anti-NiAs-type NbN, -2% equibiaxial strain in (11-20) / PBE / lattice parameter along the a axis 2.948 angstrom / lattice constant c 5.453 angstrom / volumetric mass density 8.512 g/cm³ / nearest-neighbor distance averaged over all atoms 2.177 angstrom / shortest center-to-vertex distance in the Nb coordination polyhedron 2.177 angstrom / largest Nb–ligand distance in the first coordination shell 2.199 angstrom [observed: unstrained NbN (δ', anti-NiAs type, P63/mmc): a = 2.968, c = 5.549 Å (298 K); unstrained NbN (δ, cubic, B1 (rock-salt), Fm-3m): density 8.47 g/cm³ (calculated from X-ray lattice constants)]
monoclinic Pt3NiGe2Si2 [Pm], -3% equibiaxial strain in (001) / PBEsol / lattice parameter along the a axis 5.410 angstrom / unit cell dimension b 3.457 angstrom / lattice constant c 6.166 angstrom / volumetric mass density 12.18 g/cm³ / nearest-neighbor distance averaged over all atoms 2.407 angstrom / shortest center-to-vertex distance in the Pt coordination polyhedron 2.400 angstrom
HfNi6Ge3Si3 [P-6m2] / PBEsol / lattice parameter along the a axis 4.966 angstrom / lattice constant c 7.658 angstrom / volumetric mass density 8.454 g/cm³ / nearest-neighbor distance averaged over all atoms 2.402 angstrom / shortest center-to-vertex distance in the Si coordination polyhedron 2.365 angstrom / largest Si–ligand distance in the first coordination shell 2.618 angstrom
Y4Sb2Te3 [P-43m] / r²SCAN / lattice parameter along the a axis 7.180 angstrom / volumetric mass density 4.405 g/cm³ / nearest-neighbor distance averaged over all atoms 3.021 angstrom / shortest center-to-vertex distance in the Sb coordination polyhedron 2.948 angstrom / largest Sb–ligand distance in the first coordination shell 3.270 angstrom
Sn2Ge3Si3 [Pm] / r²SCAN / lattice parameter along the a axis 6.785 angstrom / unit cell dimension b 4.088 angstrom / lattice constant c 7.084 angstrom / volumetric mass density 4.560 g/cm³ / nearest-neighbor distance averaged over all atoms 2.456 angstrom / β (conventional cell) 90.01 °
Mg6LaPt [Amm2], at 1.5 GPa / PBE / lattice parameter along the a axis 4.613 angstrom / unit cell dimension b 6.075 angstrom / lattice constant c 13.11 angstrom / volumetric mass density 4.338 g/cm³ / nearest-neighbor distance averaged over all atoms 2.922 angstrom / ⟨d⟩ from the Pt site to its 10 NNs 2.963 angstrom
monoclinic ordered Hf0.5Ti0.5SiO4 [Pm], -3% equibiaxial strain in (001) / PBE / lattice parameter along the a axis 4.316 angstrom / unit cell dimension b 2.829 angstrom / lattice constant c 9.356 angstrom / volumetric mass density 5.966 g/cm³ / nearest-neighbor distance averaged over all atoms 1.852 angstrom / shortest center-to-vertex distance in the Ti coordination polyhedron 1.901 angstrom
trigonal ordered Sn0.5Ge0.5S1.75Se0.25 [P3m1] / PBE+D3(BJ) / lattice parameter along the a axis 3.562 angstrom / lattice constant c 23.21 angstrom / volumetric mass density 4.466 g/cm³ / nearest-neighbor distance averaged over all atoms 2.518 angstrom / shortest center-to-vertex distance in the Sn coordination polyhedron 2.554 angstrom / largest Sn–ligand distance in the first coordination shell 2.665 angstrom
rhombohedral VNb2TaC4 [R3m], +1.5% axial strain in the [0001] direction / PBE / lattice parameter along the a axis 3.113 angstrom / lattice constant c 30.84 angstrom / volumetric mass density 8.964 g/cm³ / nearest-neighbor distance averaged over all atoms 2.197 angstrom / shortest center-to-vertex distance in the V coordination polyhedron 2.139 angstrom / largest V–ligand distance in the first coordination shell 2.159 angstrom
tetragonal MoZr2SiO8 [P-42m], at a pressure of 7.5 GPa / PBEsol / lattice parameter along the a axis 4.984 angstrom / lattice constant c 4.812 angstrom / volumetric mass density 6.037 g/cm³ / nearest-neighbor distance averaged over all atoms 1.844 angstrom / ⟨d⟩ from the Mo site to its 4 NNs 1.929 angstrom
Si5C3 [P-43m], at 2 GPa / r²SCAN / lattice parameter along the a axis 4.628 angstrom / volumetric mass density 2.956 g/cm³ / nearest-neighbor distance averaged over all atoms 1.982 angstrom / ⟨d⟩ from the C site to its 4 NNs 1.956 angstrom
orthorhombic CsPbBr2I [Amm2] / PBEsol / lattice parameter along the a axis 6.080 angstrom / unit cell dimension b 11.72 angstrom / lattice constant c 12.24 angstrom / volumetric mass density 4.771 g/cm³ / nearest-neighbor distance averaged over all atoms 3.134 angstrom / shortest center-to-vertex distance in the I coordination polyhedron 3.073 angstrom
NiAs-type MnSb [P63/mmc] / PBE / lattice parameter along the a axis 4.091 angstrom / lattice constant c 5.597 angstrom / volumetric mass density 7.234 g/cm³ / nearest-neighbor distance averaged over all atoms 2.745 angstrom [observed: a = 4.12, c = 5.784 Å (NiAs type), density 6.9 g/cm³]
LaYAl2O6 [R32] / LDA / lattice parameter along the a axis 5.268 angstrom / lattice constant c 12.74 angstrom / volumetric mass density 6.144 g/cm³ / nearest-neighbor distance averaged over all atoms 1.968 angstrom
orthorhombic ordered Hf0.5Ti0.5Si [Cmmm] / PBE / lattice parameter along the a axis 3.779 angstrom / unit cell dimension b 4.526 angstrom / lattice constant c 7.585 angstrom / volumetric mass density 7.233 g/cm³ / nearest-neighbor distance averaged over all atoms 2.643 angstrom
tetragonal LiMgH2 [P4/mmm], at a pressure of 10 GPa / r²SCAN / lattice parameter along the a axis 3.562 angstrom / lattice constant c 3.034 angstrom / volumetric mass density 1.435 g/cm³ / nearest-neighbor distance averaged over all atoms 1.921 angstrom / ⟨d⟩ from the Mg site to its 4 NNs 1.781 angstrom
orthorhombic ordered InP0.5As0.5 [Fdd2] / PBEsol / lattice parameter along the a axis 8.463 angstrom / unit cell dimension b 8.470 angstrom / lattice constant c 11.94 angstrom / volumetric mass density 5.206 g/cm³ / nearest-neighbor distance averaged over all atoms 2.571 angstrom
orthorhombic Ba4La2Fe6O13 [Fmmm] / PBE+U / lattice parameter along the a axis 7.883 angstrom / unit cell dimension b 8.594 angstrom / lattice constant c 23.45 angstrom
orthorhombic TiF2Cl2 [Cmmm], +0.5% equibiaxial strain in (010) / r²SCAN+D3(BJ) / lattice parameter along the a axis 3.905 angstrom / unit cell dimension b 14.88 angstrom / lattice constant c 3.901 angstrom / volumetric mass density 2.297 g/cm³ / nearest-neighbor distance averaged over all atoms 2.060 angstrom / shortest center-to-vertex distance in the Ti coordination polyhedron 1.951 angstrom
monoclinic HMnO2 [P21/c], +3% axial strain in the [100] direction / LDA / lattice parameter along the a axis 5.189 angstrom / unit cell dimension b 4.685 angstrom / lattice constant c 5.030 angstrom / volumetric mass density 5.265 g/cm³ / nearest-neighbor distance averaged over all atoms 1.371 angstrom / shortest center-to-vertex distance in the O coordination polyhedron 1.160 angstrom [observed: unstrained HMnO2 (manganite, P21/c): density 4.33 g/cm³ (single crystal)]
rhombohedral ordered YSc0.5Al0.5N2 [R3m], R3m site ordering, fraction of unlike pairs = 20% / PBEsol / lattice parameter along the a axis 3.250 angstrom / lattice constant c 31.52 angstrom / volumetric mass density 5.284 g/cm³ / nearest-neighbor distance averaged over all atoms 2.268 angstrom
hexagonal Hf5CuSn3 [P63/mcm], -1% equibiaxial strain in (0001) / PBEsol / lattice parameter along the a axis 8.400 angstrom / lattice constant c 5.782 angstrom / volumetric mass density 12.33 g/cm³ / nearest-neighbor distance averaged over all atoms 2.774 angstrom / shortest center-to-vertex distance in the Sn coordination polyhedron 2.876 angstrom / largest Sn–ligand distance in the first coordination shell 3.560 angstrom [observed: unstrained Hf5CuSn3 (P63/mcm): a = 8.51 Å (X-ray powder diffraction)]
orthorhombic TaSnO4 [Cmmm], at a pressure of 3 GPa / PBEsol / lattice parameter along the a axis 6.764 angstrom / unit cell dimension b 6.884 angstrom / lattice constant c 3.093 angstrom / volumetric mass density 8.386 g/cm³ / nearest-neighbor distance averaged over all atoms 2.027 angstrom / ⟨d⟩ from the Ta site to its 6 NNs 2.036 angstrom
trigonal MgGeN2 [P3m1], -1.5% equibiaxial strain in (0001) / PBEsol / lattice parameter along the a axis 3.165 angstrom / lattice constant c 5.423 angstrom / volumetric mass density 4.411 g/cm³ / nearest-neighbor distance averaged over all atoms 1.873 angstrom / largest N–ligand distance in the first coordination shell 2.148 angstrom / strain perpendicular to the (0001) plane 0.743 % [observed: unstrained MgGeN2 (Pna21): density 4.41 g/cm³ (X-ray density, X-ray powder diffraction)]
RuCoCuAl3 [Amm2], -2.4% uniaxial strain along [100] / PBE / lattice parameter along the a axis 2.934 angstrom / unit cell dimension b 4.170 angstrom / lattice constant c 12.59 angstrom / volumetric mass density 6.566 g/cm³ / nearest-neighbor distance averaged over all atoms 2.516 angstrom / shortest center-to-vertex distance in the Cu coordination polyhedron 2.550 angstrom
trigonal HfVSSe3 [P3m1], -0.5% axial strain in the [1-100] direction / PBE+D3(BJ) / lattice parameter along the a axis 3.516 angstrom / lattice constant c 23.37 angstrom / volumetric mass density 6.599 g/cm³ / nearest-neighbor distance averaged over all atoms 2.546 angstrom / shortest center-to-vertex distance in the Se coordination polyhedron 2.513 angstrom / largest Se–ligand distance in the first coordination shell 2.637 angstrom
CdZn2In2O6 [R3m] / PBEsol / lattice parameter along the a axis 3.460 angstrom / lattice constant c 42.95 angstrom / volumetric mass density 6.361 g/cm³ / nearest-neighbor distance averaged over all atoms 2.045 angstrom
monoclinic CaGa4O7 [C2/c] / PBE / lattice parameter along the a axis 13.27 angstrom / unit cell dimension b 9.223 angstrom / lattice constant c 5.681 angstrom / volumetric mass density 4.250 g/cm³ / nearest-neighbor distance averaged over all atoms 1.890 angstrom / β (conventional cell) 104.5 °
α-cristobalite SiO2 / PBEsol / lattice parameter along the a axis 5.031 angstrom / lattice constant c 7.015 angstrom / volumetric mass density 2.247 g/cm³ / nearest-neighbor distance averaged over all atoms 1.619 angstrom / shortest center-to-vertex distance in the Si coordination polyhedron 1.619 angstrom / largest Si–ligand distance in the first coordination shell 1.619 angstrom [observed: a = 4.97, c = 6.93 Å (α-cristobalite, 298 K), density 2.3 g/cm³ (cristobalite, tetragonal)]
ScGaAlN3 [Imm2] / PBE / lattice parameter along the a axis 3.027 angstrom / unit cell dimension b 4.387 angstrom / lattice constant c 9.039 angstrom / volumetric mass density 5.082 g/cm³ / nearest-neighbor distance averaged over all atoms 2.085 angstrom
monoclinic Nb2CoAlS2 [Pm], -0.5% axial strain in the [100] direction / PBE / lattice parameter along the a axis 5.002 angstrom / unit cell dimension b 3.353 angstrom / lattice constant c 5.918 angstrom / volumetric mass density 6.075 g/cm³ / nearest-neighbor distance averaged over all atoms 2.347 angstrom / shortest center-to-vertex distance in the Nb coordination polyhedron 2.453 angstrom
monoclinic In4Al2N5P [Cm], +3.6% equibiaxial strain in (001) / PBEsol / lattice parameter along the a axis 18.97 angstrom / unit cell dimension b 3.534 angstrom / lattice constant c 5.632 angstrom / volumetric mass density 5.407 g/cm³ / nearest-neighbor distance averaged over all atoms 2.100 angstrom / shortest center-to-vertex distance in the In coordination polyhedron 2.140 angstrom